Computed values

TiO2-II (space group Pbcn)
functional: DFT (PBEsol)
theoretical E_g (direct): 2.676 eV
expt.: TiO2 (anatase, I41/amd): smallest direct gap = 3.5 eV

2H-MoTe2 (space group P63/mmc), (0001) biaxial strain, ε = -2%
functional: rev-vdW-DF2
V/N: 24.6 Å³/atom
expt.: unstrained MoTe2 (P63/mmc): volume = 24.96 Å³/atom (diffraction)

NbSSe (space group P-6m2), uniaxially strained by +3% along [0001]
functional: PBE+D3(BJ)
remark: doubtful
electronic density of states near the Fermi level (within about 0.4 eV): 0.694 states/eV per atom

MoVW2Se8 (space group P2/m)
functional: DFT (PBEsol)
electronic density of states near the Fermi level (within about 0.4 eV): 0.455 states/eV per atom